* Rb2As2Cl3F5 (space group No. 1): r²SCAN (remark: doubtful) me* 2.24 m0
* TiTaAl2 (space group No. 10): EAM (force field) softest optical mode frequency at q = 0 (negative if unstable) -63.47 cm-1
* TaNiSi (space group No. 216): PBEsol softest optical mode frequency at q = 0 (negative if unstable) 239.0 cm-1, electron-phonon mass enhancement parameter λ 1.018, average distance an electron travels between collisions at room temperature 1.719 nm
* Al4P2AsSb (space group No. 115): r²SCAN calculated E_gap 1.0 eV
* SrCdO2 (space group No. 152): PBEsol calculated E_gap 1.5 eV
* GaAl2BN4 (space group No. 82), at 8 GPa: r²SCAN softest optical mode frequency at q = 0 (negative if unstable) 296.8 cm-1, lattice thermal conductivity (κxx + κyy + κzz)/3 at room temperature 89.24 W/m·K, in-plane (⊥ c) lattice thermal conductivity at room temperature 93.22 W/m·K, c-axis κ_lat at room temperature 81.28 W/m·K, κl,avg (300 K, no isotope scattering) 95.85 W/m·K
* Co5PtCu6 (space group P-62m): MACE-MPA-0 (machine-learned potential) aggregate shear-wave velocity VS 2.649 km/s, Debye temperature derived from elastic moduli 386.6 K
* ZnMoO4 (space group I41/a), at 12 GPa: PBEsol (remark: without LO-TO splitting) top zone-centre optical mode 856 cm-1 [lab value: ZnMoO4 (P2/c) at ambient pressure: highest zone-centre phonon = 878 cm⁻¹ (powder, FT-Raman)]
* HfCuZn2 (space group No. 216): PET-OMat-S (machine-learned potential) softest optical mode frequency at q = 0 (negative if unstable) 139.8 cm-1
* InAlPAs (space group No. 26): PET-OMat-S (machine-learned potential) E_f -0.4 eV/atom
* Ba2ZnGe (space group No. 38), constrained to the Ba2SnGe lattice: r²SCAN average nearest-neighbor distance ⟨dNN⟩ 3.087 angstrom, Zn-site bond length averaged over the 2 nearest neighbours 2.626 angstrom
* Y2S (space group No. 186): HSE06 E_f -1.5 eV/atom